Calculations on tsumoite (bismuth monotelluride) with r2SCAN+D4 yield a volumetric mass density of 7.91 g/cm^3, an energy relative to competing phases of 3 meV per atom and a density of states at the Fermi energy of 0.02 per eV per atom. Experiment gives it a density of 8.23 g/cm³ (tsumoite).

With DFT (PBEsol), we obtain for a tetragonal NaIn2Ga(221) slab [P4/mmm] an E_surf of 0.43 J/m2.

With DFT (r2SCAN), we obtain for orthorhombic ZrTi2O [Cmmm] a volume of 14.8 Å³/atom.

Calculations on hexagonal indium zinc sulfide [P-3m1] with HSE06+D3 yield a volume of 22.3 Å³/atom. When ZnIn2S4 (P-3m1) is measured, the volume is 22.63 Å³/atom (diffraction).